Formula; Space group; Case; experiment; Functional; Volume [Å³/atom]
Ba3CaAu; Pm-3m; -; -; MACE-MPA-0 (machine-learned potential); 54.5
Hf2ZnN; R-3m; -1.2% biaxial strain in the (0001) plane; -; optB86b-vdW; 15.1
Ag2Te3Mo3O16; C2; -; volume = 14.22 Å³/atom (293 K, diffraction); SevenNet-l3i5 (machine-learned potential); 14.9
Sc2Hf2O7; C2/m; -; -; PBEsol; 14.3
ZnTiIrGa; F-43m; -; -; HSE06; 14.4
ordered HfIn0.5Al0.5; I-4m2; -; -; SCAN; 19.9
ordered BeTe0.75Se0.25; Amm2; +2% biaxial strain in the (010) plane; -; SCAN+rVV10; 22.4
ordered Si0.5Ge0.5; P63mc; -; -; revTPSS; 21.5
A15 V3Ge; -; -; volume = 13.69 Å³/atom (diffraction); rSCAN; 13.3
ordered PbGe0.25Sn0.75; Cmm2; +1.2% uniaxial strain along [001]; -; r²SCAN; 37.0
HfCu4Ga; F-43m; -; -; LDA; 13.0
Ca3AuN; Pm-3m; -; volume = 22.42 Å³/atom (diffraction); optB88-vdW; 22.0